We ran EOM-CCSD on tetragonal O1 Se1 Sr2 (P4/nmm, No. 129) and found that its average transition energy of the F-center absorption band at the EOM-CCSD level is 2.57 eV, its EOM-CCSD energy of the lowest component of the F-centre absorption band is 2.32 eV and its splitting of the F-center band components at the EOM-CCSD level is 0.77 eV. We ran PBEsol on orthorhombic Pt3 Sc2 Ti1 (Immm, No. 71) and found that its modulus of rigidity (G) is 54 GPa and its elastic modulus is 146 GPa. When Ca3SnSe4 (Pm-3m) is calculated with a search for surface states (r²SCAN+rVV10), the theoretical total in-gap energy width of surface states is 0.00 eV, the theoretical in-gap extent of occupied surface states above the bulk VBM is 0.00 eV and the theoretical intrusion of empty surface bands into the bulk gap is 0.00 eV. When D8m W5Si3 is calculated with r2SCAN, the E_form is -0.15 eV atom⁻¹. Experiment gives it a formation enthalpy of -0.1743 eV/atom (298 K). When Cu in dilute solid solution in tetragonal ordered Hf0.5Zr0.5C (P4/mmm, No. 123) is calculated with r2SCAN, the Cu solution enthalpy is 2.15 eV, the solution energy of Cu at the solubility limit is 2.18 eV, the ΔV per Cu atom is 9.8 Å³ and the change in heat of solution ΔH_sol on going from the elemental reference to saturation is 0.03 eV. When Ag2O3 (Fdd2) is calculated with the study of doping limits (r²SCAN, against HSE06's band edges), the CBM energy minus n-type Fermi-level pinning energy is -1.31 eV and the p-type doping limit above the VBM is 0.69 eV. When Ba3In2O5Te (P4/mmm) is calculated with r2SCAN, the E_form is -2.29 eV atom⁻¹. We ran the study of a defect (r²SCAN, against HSE06's band edges) on a substitutional Be impurity at the Al site (Be_Al) in orthorhombic Al2 O5 Sr2 (Ima2, No. 46) and found that its defect formation energy at mid-gap under the most favorable growth conditions is -0.22 eV. We ran r²SCAN+rVV10, against HSE06's band edges on a Ga interstitial (Ga_i) in In2Te5(I) and found that its donor level below the CBM is 0.63 eV, its defect acceptor level above the valence band edge is 0.92 eV and its ionisation energy of the defect's deepest level with respect to the closer band edge is 0.63 eV. When rhombohedral B1 N3 Zr4 (R-3m, No. 166) is calculated with r2SCAN, the bulk modulus B0 is 231 GPa. We ran G0W0 with spin-orbit coupling on YInTe3 (Ama2) and found that its theoretical bandgap is 1.59 eV. We ran band alignment in G0W0 (on r²SCAN's bands) on a (10-14)-oriented rhombohedral Cs1 O2 Tl1 surface (R-3m, No. 166) (against: GaAs) and found that its G0W0 ionization potential is 4.58 eV, its electron affinity from one-shot GW is 2.39 eV, its E_CBM − E_CBM(GaAs) for the most stable facet in G₀W₀ is 1.77 eV, its hole barrier height Φh from GaAs (G0W0, most stable facet) is -1.16 eV and its G0W0 limiting barrier height from GaAs is -1.16 eV. We ran the study of adsorption in HSE06+D4 (starting from r²SCAN+rVV10's structures) on a (0001)-oriented hexagonal Ag3 Li3 Sn1 surface (P6_3/m, No. 176) and found that its hydrogen adsorption energy E_ads at the HSE06-D4 level is -0.39 eV. We ran r2SCAN on monoclinic N1 Ni27 Si36 (Cm, No. 8) (without spin polarization) and found that its E_form is -0.36 eV atom⁻¹. We ran r²SCAN+rVV10 on GaGeSe (R-3m) and found that its volume per atom is 24.1 Å³/atom. We ran r2SCAN on LiNbO3-type ZnGeO3 and found that its E_form is -1.69 eV atom⁻¹. When glaserite-type K3Na(SeO4)2 is calculated with HSE06, the theoretical minimum direct band gap is 6.02 eV and the theoretical E_gap with SO coupling is 6.02 eV. We ran r2SCAN on the neutral Lu vacancy (V_Lu) in orthorhombic Ba3 Lu2 O6 (Cmce, No. 64) and found that its change in net magnetic moment per vacancy is 1 Bohr magnetons. We ran r²SCAN+rVV10 on monoclinic Ag2H3C6O4SCl (P2_1/c, No. 14) and found that its volume per atom is 12.0 Å³/atom. In the lab, it shows a volume of 12.55 Å³/atom (295 K, diffraction). When the (0001) surface of Sc2MgN (P63/mmc) is calculated with r2SCAN, the surface energy σ is 1.06 J m-2. We ran r2SCAN on hexagonal B1 Pb3 Zr5 (P6_3/mcm, No. 193) and found that its volume per atom is 21.3 Å³/atom. We ran r2SCAN on monoclinic C48 Mg31 Nb1 (Cm, No. 8) and found that its ρ is 2.72 g/cm³, its E_compound − E_competing phases is 145 meV/atom and its cohesive energy Ec is 5.18 eV atom⁻¹. We ran the study of a defect (r²SCAN+rVV10, against HSE06's band edges) on Ge on As's site in β-Mg3As2 (P-3m1) and found that its defect formation energy at mid-gap under the most favorable growth conditions is 0.51 eV. We ran HSE06 on triclinic F1 La3 Mo4 O16 (P-1, No. 2) and found that its theoretical bandgap is 5.23 eV. We ran r2SCAN on orthorhombic La3 Pt1 Sn3 (Pmmn, No. 59) and found that its total magnetic moment per atom is 0.00 μB/atom. When monoclinic Cr4 K2 O13 (Pc, No. 7) is calculated with r²SCAN+U, the ρ is 2.72 g/cm³ and the E_compound − E_competing phases is 40 meV/atom. As measured, Cr4 K2 O13 (Pc) has a density of 2.66 g/cm³ (X-ray density, X-ray diffraction). We ran r2SCAN on orthorhombic Co1 Cu5 Sc6 (Immm, No. 71) and found that its total magnetic moment per atom is 0.00 μB/atom. We ran r2SCAN on a (100)-oriented monoclinic Cd7 Cu16 Ge1 S32 Si8 surface (Cm, No. 8) and found that its surface energy σ is 0.25 J m-2. When orthorhombic Ca3 O1 Zn1 (Imma, No. 74) is calculated with r²SCAN+rVV10, the total magnetic moment per atom is 0.00 μB/atom. When a (113)-oriented tetragonal Ta1 W7 surface (P4/mmm, No. 123) is calculated with r2SCAN, the surface energy σ is 3.82 J m-2. When orthorhombic B3 Nb1 Ru1 (Cmcm, No. 63) is calculated with r2SCAN, the ρ is 7.98 g/cm³, the E_compound − E_competing phases is -3 meV/atom, the cohesive energy Ec is 6.86 eV atom⁻¹ and the DOS(EF) is 0.36 per eV per atom. When tetragonal B1 Cu2 In1 Se4 (I-42m, No. 121) is calculated with r2SCAN, the total magnetic moment per atom is 0.00 μB/atom.